First-principles data

Task: estimate the MACE-MPA-0 (machine-learned potential) result for Al3HfRh8 in P3m1.
Answer: ΔHf -0.33 eV/atom

Task: estimate the SevenNet-0 (machine-learned potential) result for Pd4NiAuIn6 in I4/mmm (remark: without LO-TO splitting).
Answer: highest Γ-point phonon frequency 152 cm^-1

Task: estimate the DFT (PBEsol) result for Co4Pt5Cu in P4/mmm (+2% biaxial strain in the (001) plane).
Answer: magnetization M 0.95 μB per atom

Q: What does DFT (PBEsol) give for BaGdGe2 in Cmcm?
A: The density is 6.724 g/cm³, the mean distance to the closest neighbouring atom is 2.879 Å, the a is 4.437 Å, the unit-cell edge length b is 14.90 Å, the c-axis lattice parameter is 6.574 Å and the Gd-site bond length averaged over the 8 nearest neighbours is 3.103 Å.

Task: estimate the DFT (PBEsol) result for Y4FeRuCo2 in Pm (+0.75% biaxial strain in the (010) plane).
Answer: cell volume per atom 20.3 Å³/atom

Task: estimate the HSE12s result for In2Ga2NSb3 in R-3m.
Answer: cell volume per atom 21.5 Å³/atom

Q: What does SOGGA give for Sn7Ge7Si2 in P3m1 (-1% biaxial strain in the (10-10) plane)?
A: The ΔE vs. the undeformed cell is 2.263 meV per atom and the mean in-plane stress σ∥ (positive = tensile) is -1.261 GPa.

Task: estimate the MS0 result for Rb2ScRuO6 in Fm-3m.
Answer: cell volume per atom 13.3 Å³/atom

Task: estimate the DFT (PBEsol) result for MnCo in Pm-3m (+1.5% uniaxial strain along [001]).
Answer: cell volume per atom 11.1 Å³/atom

Q: What does r2SCAN+D3(BJ) give for SbCl5 in P21/c (at 2 GPa) (remark: doubtful)?
A: The me* is 2.48 m₀.

Q: What does MACE-MPA-0 (machine-learned potential) give for MnCu2 in Cmcm?
A: The bulk modulus B is 122 GPa.

Q: What does rev-vdW-DF2 give for W3MoSe4Te4 in Pm (+1.5% biaxial strain in the (001) plane)?
A: The computed bandgap energy is 0.00 eV.

Q: What does DFT (LDA) give for Ag2ZrCl6 in R-3?
A: The min. optical phonon freq. at Γ (imag. as negative) is 46.57 cm^-1.

Q: What does DFT (LDA) give for Ga2AlB2N5 in Imm2 (+5.4% shear strain between [010] and [001]) (remark: doubtful)?
A: The harmonic average of the effective mass of holes over crystal directions is 0.811 m₀.

Task: estimate the WC result for TiVCrN3 in P3m1.
Answer: magnetization M 0.37 μB per atom

Task: estimate the SOGGA11 result for Mn2CrGeS6 in R3 (+3% uniaxial strain along [0001]).
Answer: computed bandgap energy 0.00 eV

In the lab, MnGa2Se4 (I-4) shows an ordered moment of 4.8 μB (for Mn, neutron powder diffraction at 4.2 and 3 K).
Task: estimate the DFT (PBEsol) result for MnGa2Se4 (manganese selenogallate) in I-4 (spins 90° spiral).
Answer: maximum local spin moment 4.155 μB and ΔE vs. the calculation with initially parallel spins -7.306 meV per Mn atom

Q: What does DFT (PBEsol) give for La2Y4Li5Cu in I4/mmm?
A: The ΔHf is 0.10 eV/atom.

Q: What does r2SCAN+rVV10 give for IrTe6Br3 in R-3c (+0.75% uniaxial strain along [0001])?
A: The cell volume per atom is 31.2 Å³/atom.

Task: estimate the MACE-MPA-0 (machine-learned potential) result for Zr3NbMn4 in Pmmm.
Answer: cell volume per atom 16.0 Å³/atom

Q: What does DFT (LDA) give for C3H5P3O8 in Cmc21 (remark: doubtful: it includes the strain energy of another functional's geometry)?
A: The ΔHf is -1.26 eV/atom.

Q: What does DFT (PBEsol) give for WNiCoCu in F-43m (on the lattice of WRhCoCu)?
A: The mean distance to the closest neighbouring atom is 2.549 Å and the Ni-site bond length averaged over the 8 nearest neighbours is 2.549 Å.

Q: What does r2SCAN+D3(BJ) give for InGaAlTe3 in Cm (+1.6% biaxial strain in the (001) plane)?
A: The cell volume per atom is 33.5 Å³/atom.

Task: estimate the rVV10 result for fcc Rn.
Answer: 50th-percentile optical transition energy 8.432 eV

Task: estimate the MACE-MPA-0 (machine-learned potential) result for Na2NiO3 in C2/m.
Answer: cell volume per atom 10.7 Å³/atom

Q: What does DFT (PBEsol) give for Li3NbS2Se2 in Cmm2?
A: The computed bandgap energy is 2.45 eV.

Task: estimate the AM05 result for Sn4S2SeTe in R3m (remark: doubtful: it includes the strain energy of another functional's geometry).
Answer: ΔHf -0.43 eV/atom

Q: What does evGW@r2SCAN give for Mg2AlSbN4 in Pmn21?
A: The computed bandgap energy is 3.87 eV.

Q: What does DFT (r2SCAN) give for HfTaSe4 in P-3m1?
A: The DOS near EF (about ±0.2 eV) is 0.388 states/eV per atom.

Task: estimate the hybrid DFT (HSE06) result for Zn2SbPO6 in Cmcm.
Answer: computed min. direct gap 4.511 eV and harmonic average of the effective mass of holes over crystal directions 2.846 m₀

Task: estimate the PET-OMat-S (machine-learned potential) result for Rb2SBr4 in I4/mmm (+3% shear strain between [100] and [001]).
Answer: ΔE vs. the undeformed cell 0.441 meV per atom and σ_shear 0.119 GPa

Q: What does DFT (PBEsol) give for Sr2Zn3Ga4Si in P-4m2?
A: The cell volume per atom is 19.6 Å³/atom.